DFT results

| compound | symmetry | case | theory | remark | result | experimental value |
|---|---|---|---|---|---|---|
| Pt₇Ag | Fm3̄m | - | PET-OMat-S (machine-learned potential) | - | bulk modulus 224 GPa | - |
| SrAg₂GeSi | Fmm2 | - | r²SCAN+rVV10 | - | calculated band gap 0.00 eV | - |
| Ca₂Ta₂O₇ | Fd3̄m | -1.5% axial strain in the [111] direction | B3LYP+SOC | - | calculated smallest direct gap 3.992 eV; energy relative to the unstrained cell 2.612 meV/atom; uniaxial stress, positive in tension -4.245 GPa | - |
| ordered Mg₀.₅HgZn₀.₅BeS₃ | Cm | - | DFT (r2SCAN) | - | density 4.860 g/cm³; mean distance to the nearest neighbour 2.232 Å; lattice constant a 20.08 Å; lattice constant b 3.767 Å; lattice constant c 6.335 Å; β of the conventional cell 90.05 ° | - |
| HgAl2Te4 | I-4 | - | DFT (PBEsol) | - | elastic constant C13 25.02 GPa; elastic constant C33 45.72 GPa; elastic constant C44 25.13 GPa; Poisson's ratio (Hill average) 0.260; longitudinal speed of sound in a polycrystal 3.059 km/s; transverse speed of sound in a polycrystal 1.742 km/s | - |
| Ca₂MgPAs | Cmc2₁ | - | HLE17 | - | electron effective mass 0.47 m_e | - |
| WPt₅ | R32 | - | DFT (PBEsol) | - | volume 15.0 Å³/atom | - |
| SiF₄ | I4̄3m | at a pressure of 4 GPa | PET-MAD-S 1.6+D3(BJ) (machine-learned potential) | - | volume 12.3 Å³/atom | SiF4 (I-43m) at ambient pressure: volume = 15.83 Å³/atom (diffraction) |
| Mg₃TiRh₄ | P4/mmm | - | DFT (r2SCAN) | without LO-TO splitting | highest zone-center phonon 347 cm-1 | - |
| ordered Mo₀.₇₅W₀.₂₅ | Pm3̄n | - | AM05 | - | density of states within about 0.4 eV of the Fermi level 0.629 states/eV per atom | - |
| ordered SnSSe₀.₅Te₀.₅ | P3m1 | using the Ti₂S₂SeTe cell parameters | DFT (LDA) | - | calculated band gap 0.00 eV | - |
| YSc3In2N6 | P3m1 | +4.5% biaxial strain in the (10-10) plane, other dimensions held | DFT (r2SCAN) | without LO-TO splitting | highest zone-center phonon 577 cm-1 | - |
| HgSc₂SeTe₃ | P1 | using the HgAl₂SeTe₃ cell parameters | B1WC | - | calculated smallest direct gap 2.282 eV | - |
| ordered LaAgSi₀.₅Sn₀.₅ | P3m1 | - | hybrid DFT (HSE06) | - | density of states within about 0.2 eV of the Fermi level 0.161 states/eV per atom | - |
| AuBiW₂O₈ | I4̄ | - | DFT (PBEsol) | doubtful: two programs disagree under PBEsol | electron effective mass 0.96 m_e | - |
| Ga₂AlSbTe₃ | Cm | using the Ga₂AlAsTe₃ cell parameters | hybrid DFT (HSE06) | - | calculated smallest direct gap 0.939 eV | - |
| ordered In₀.₇₅Ga₀.₂₅Te₀.₅Se₀.₅ | Cm | - | r²SCAN+D3(BJ) | - | electron effective mass 0.15 m_e | - |
| CaMgZn2Bi2N6 | P1 | - | PET-OMAD-S (machine-learned potential) | - | transverse speed of sound in a polycrystal 2.510 km/s; elastic Debye temperature 341.2 K | - |
| ordered Hf₀.₅Zr₀.₅Si | Amm2 | - | DFT (r2SCAN) | - | formation energy -0.92 eV/atom | - |
| Ag₂O₃ | Fdd2 | -1.5% axial strain in the [001] direction | hybrid DFT (HSE06) | without LO-TO splitting | highest zone-center phonon 608 cm-1 | - |
| AgZn₂AlTe₄ | I4̄2m | - | optPBE-vdW | without LO-TO splitting | highest zone-center phonon 295 cm-1 | - |
| TaRu₅ | P6̄2m | - | PBEsol+DMFT | - | largest lasting moment of a d shell in the paramagnet 0.130 μB; largest instantaneous moment of a d shell 1.568 μB; mass enhancement of the quasiparticles 1.166 | - |
| YScInN3 | Imm2 | -1.5% biaxial strain in the (001) plane, other dimensions held | hybrid DFT (HSE06) | - | calculated band gap 2.22 eV | - |
| ordered In₀.₅Al₀.₅Y₂Zn | R3̄m | - | DFT (LDA) | - | calculated band gap 0.00 eV | - |